Simulation summary

| crystal | symmetry | system | experiment | theory | remark | result |
|---|---|---|---|---|---|---|
| hafnium tin selenide (HfSn3Se8) | P-3m1, no. 164 | 2D slab, 1-layer | - | SevenNet-l3i5+D3(BJ) (machine-learned potential) | - | cleavage energy 0.35 J/m² |
| tantalum molybdenum carbide (TaMoC2) | P-6m2, no. 187 | point defect Vac_Ta⁰, 36-atom host supercell, chemical potentials taken from the elemental phases | - | DFT-r2SCAN | - | defect formation energy 4.55 eV |
| Bi2Sb2Se3Te3 | Pm | - | - | PET-MAD-S 1.6+D3(BJ) (machine-learned potential) | - | bulk modulus 31 GPa |
| Sn3Ge4Si3 | P1, no. 1 | - | - | DFT-r2SCAN | - | lattice constant a 4.157 Å; lattice constant b 5.868 Å; lattice constant c 10.92 Å |
| β-germanium nitride | P63/m, no. 176 | (0001) face, d_slab = 6.2 Å | - | HSE06@PBE | - | electron affinity 4.83 eV |
| indium(I) iodide | Cmcm, no. 63 | (100) face, d_slab = 9.5 Å | - | DFT-r2SCAN | - | ionization potential 5.41 eV |
| SnSi2Ge3 | I-4m2, no. 119 | point defect Vac_Sn⁰, supercell of 30 atoms | - | DFT-PBEsol | - | mean outward shift of the defect site's first shell of neighbours -0.493 Å; largest shift of a host atom 0.587 Å |
| Au-Hg-Sn compound Au9HgSn2 | C2, no. 5 | (100) face, d_slab = 13.1 Å | - | PBE+D3(BJ) | - | work function 4.66 eV |
| tungsten molybdenum oxide (WMoO6) | Pm, no. 6 | point defect Ta_W, 1/4 substitution | - | rev-vdW-DF2 | - | lattice constant a 3.864 Å; lattice constant b 3.750 Å; lattice constant c 7.274 Å; mean distance from the doped site to its 5 nearest neighbours 1.950 Å; change in volume per atom 0.505 % |
| Ga2PAs | P-4m2 | - | - | PBEsol+D3 | doubtful: it includes the strain energy of another functional's geometry | energy of formation -0.36 eV per atom |
| YB2C2 | P4/mbm, no. 127 | - | - | DFT-PBEsol | - | volume 9.9 Å³ per atom |
| W-Mo compound W2Mo | I4/mmm, no. 139 | (001) face, d_slab = 18.9 Å | - | WC | doubtful: it includes the strain energy of another functional's geometry | surface energy 4.46 J/m² |
| half-Heusler LaPtBi | F-43m | - | a = 6.867 Å | DFT-PBE | - | lattice constant a 6.969 Å |
| WMoAl10 | P312 | Cd substituting for Al (site 5 of 5), 1 in 40 | - | DFT-PBE | - | density of states within about 0.4 eV of the Fermi level 0.202 states/eV per atom |
| TaSi2 | P3112 | Ni substituting for Si, 1 in 18 | - | DFT-PBEsol | - | substitution energy 0.78 eV |
| L10 FePt | P4/mmm | (101) surface, 13.1 Å film | - | DFT-PBE | - | theoretical band gap 0.00 eV |
| Na-Au compound Na2Au | I4/mcm, no. 140 | (101) face, d_slab = 8.7 Å | - | DFT-PBEsol | - | work function 2.83 eV |
| Mg3Cd5Zn2S6Se4 | P1, no. 1 | - | - | DFT-PBEsol | - | volume 24.1 Å³ per atom |
| zirconium ditelluride | P-3m1, no. 164 | 2D slab, thickness of 5 layers | - | PBE+D3(BJ) | - | work function 4.86 eV |
| niobium tin selenide (NbSn2Se6) | C2/m, no. 12 | 2D slab, thickness of 2 layers | - | DFT (LDA) | - | density of states within about 0.2 eV of the Fermi level 0.226 states/eV per atom |
| BeCdSn2P4 | I-4 | - | - | PET-MAD-S 1.6 (machine-learned potential) | - | transverse speed of sound in a polycrystal 2.909 km/s; elastic Debye temperature 340.9 K |
| cobalt nickel silicide (Co3NiSi8) | Pm-3m, no. 221 | point defect Vac_Si⁰, supercell of 24 atoms | - | DFT-r2SCAN | - | mean outward shift of the defect site's first shell of neighbours -0.009 Å; largest shift of a host atom 0.028 Å |
| ZrSn3GeC3 | R3m, no. 160 | - | - | DFT-PBE | - | energy of mixing from Sn4GeC3 and Zr4GeC3 in the P-43m structure -3.113 meV/atom |
| Pb4SSe3 | P4/mmm, no. 123 | point defect Se_S⁰, supercell of 32 atoms | - | mBJ | - | theoretical widest gap near the Fermi level 0.927 eV; theoretical gap between filled and empty levels 0.927 eV |
| AgPS3 | C2/m, no. 12 | (110) face, d_slab = 22.6 Å | - | SevenNet-0 (machine-learned potential) | - | surface energy 0.02 J/m² |
| indium aluminum phosphide (In4AlP5) | R3m, no. 160 | - | - | DFT-PBEsol | doubtful: it includes the strain energy of another functional's geometry | energy of formation -0.25 eV per atom |
| magnesium cadmium oxide (MgCd3O4) | Cmc21, no. 36 | - | - | DFT-PBEsol | - | energy of formation -1.42 eV per atom |
| InTe | P63/mmc | sheet, 3 layers | - | PBEsol+D3 | - | ionization potential 4.71 eV |
| Pb4SOSeTe | P2/m | - | - | DFT-PBE | - | highest zone-centre vibration of the computed cell 284.6 cm⁻¹ |
| SnGeSeO3 | - | 2D slab | - | DFT-PBEsol | - | mean distance to the nearest neighbour 2.069 Å; height between the outermost atoms 3.589 Å; lattice constant a 6.256 Å; lattice constant b 11.00 Å; mean distance from O to its 3 nearest neighbours 2.047 Å; mean distance from Se to its 3 nearest neighbours 2.556 Å |
| Mn-Fe-Ni compound MnFeNi | P3m1, no. 156 | - | - | DFT-r2SCAN | doubtful: the cells may be in different spin or electronic states, so their differences needn't come from the stated change | density of states within about 0.4 eV of the Fermi level 1.310 states/eV per atom |
| CoSi2 | - | (110) film, about 11 Å thick, with Pt for the outermost Si | - | DFT-PBEsol | - | density of states within about 0.2 eV of the Fermi level 0.641 states/eV per atom |